Simulation summary

SnSi5C4Ge2 in R3 by LDA -> volume per atom 14.1 Å^3/atom
hexagonal ZnTe in P6_3mc by HSE06@PBE -> calculated E_g^dir 1.922 eV; vs lab value: ZnTe (P63mc): band gap 2.3 eV (nanostructure, micro-photoluminescence of single nanowires at room temperature)
SnInAu in Cm by PET-OMat-S (machine-learned potential) -> volume per atom 25.6 Å^3/atom
SiGeN2O in Cc, +2% [100] uniaxial strain by r2SCAN (remark: doubtful) -> hole conductivity effective mass (directional harmonic mean) 3.402 mₑ
MoZrP in P-62m by PBE (remark: doubtful: it includes the strain energy of another functional's geometry) -> formation energy -1.01 eV atom⁻¹
Hf4ZrN5 in I4/mmm by PET-OMat-S (machine-learned potential) -> B_0 252 GPa
PbSiCSn in Pmm2, lattice fixed to that of GeSiCSn by rSCAN -> density of states within about 0.2 eV of the Fermi energy 0.230 states/eV per atom, avg. Fermi velocity v_F 9.291 10⁵ m/s
WTe2, sheet, ε_biax = -0.75% in plane by PBE -> WF 4.35 eV
ZnCl2, sheet by PET-MAD-S 1.6 (machine-learned potential) -> lowest ω_opt(Γ) (< 0 if imaginary) 121.4 1/cm
HfYNO2 in Pmma by HSE06@PBE -> calculated energy gap 2.19 eV
HgZnSeTe in Pmm2, -1% equibiaxial strain in (100) by PBE -> calculated energy gap 0.00 eV
ZnCdS2 in P6_3mc, +2% (10-10) biaxial strain, out-of-plane dimension fixed by LDA -> conduction-band effective mass 0.13 mₑ
W in Im-3m by PBEsol -> B_0 324 GPa; vs lab value: bulk modulus 311 GPa (293 K)
Sn3S5Se in P3m1 by PET-OMAD-S+D3(BJ) (machine-learned potential) -> shear modulus (VRH average) 25.13 GPa, VRH Young's modulus 63.32 GPa, elastic constant C11 126.3 GPa, elastic constant C12 39.67 GPa, elastic constant C13 23.92 GPa, elastic constant C33 39.05 GPa
ScBiSTe2, sheet, ε_biax = +1% in plane by PBEsol (remark: doubtful) -> electron affinity (EA) 5.05 eV
Al3Y2BN6 in Cm, pressure: 6 GPa by PBE -> volume per atom 11.9 Å^3/atom
SnGeO4 in Cmmm, +3% equibiaxial strain in (001) by SevenNet-l3i5 (machine-learned potential) -> volume per atom 11.6 Å^3/atom
CdPt2Ca in Fm-3m by optB88-vdW -> formation energy -0.61 eV atom⁻¹
TmN in Fm-3m by PBE -> density of states within about 0.2 eV of the Fermi energy 3.504 states/eV per atom, avg. Fermi velocity v_F 0.724 10⁵ m/s, spin polarisation in the vicinity of the Fermi level -92.96 %, largest atomic spin magnetic moment 1.715 μ_B
CsCl-type AuLi by r2SCAN -> volume per atom 15.0 Å^3/atom
ZrPbO3 in Amm2 by CHGNet 0.3.0 (machine-learned potential) -> lowest ω_opt(Γ) (< 0 if imaginary) -35.79 1/cm
TiTaSi2 in Immm by PBE -> density of states within about 0.2 eV of the Fermi energy 0.479 states/eV per atom, avg. Fermi velocity v_F 5.422 10⁵ m/s
AlYN2 in P3m1 by PBE -> elastic constant C33 206.3 GPa, elastic constant C44 34.45 GPa, Hill-averaged Poisson ratio 0.352, longitudinal sound speed in the polycrystalline material 6.727 km/s, v_t (polycrystal) 3.212 km/s, Debye temperature (elastic) 441.6 K
PbSiP2 in R3m by LDA (remark: doubtful: it includes the strain energy of another functional's geometry) -> formation energy 0.08 eV atom⁻¹
WSiC2 in P3m1 by PBEsol -> volume per atom 11.5 Å^3/atom
Au2BiAsO8 in C2, +2% uniaxial strain along [100] by HSE06@PBE -> calculated E_g^dir 2.518 eV
wurtzite GaN in P63mc, on the lattice of AlN by HSE06+D3(BJ)-ATM -> calculated E_g^dir 3.705 eV; vs lab value: unstrained GaN (P63mc): band gap 3.39 eV (bulk)
Al4CdAs4S in R3m by PET-OMat-S (machine-learned potential) -> B_0 63 GPa
Sr2MnAl3O8 in P21 by PBE+U -> formation energy -3.14 eV atom⁻¹
Hf2CaBaO6 in P4mm, ordered P4mm structure with 67% unlike-atom pairs by optB88-vdW (remark: doubtful: it includes the strain energy of another functional's geometry) -> formation energy -3.67 eV atom⁻¹
AlAuSc2Ge2 in Pmm2 by PBEsol -> formation energy -0.61 eV atom⁻¹
Cd2HgS2Se in P3m1 by Stillinger-Weber (force field) -> lowest ω_opt(Γ) (< 0 if imaginary) 54.75 1/cm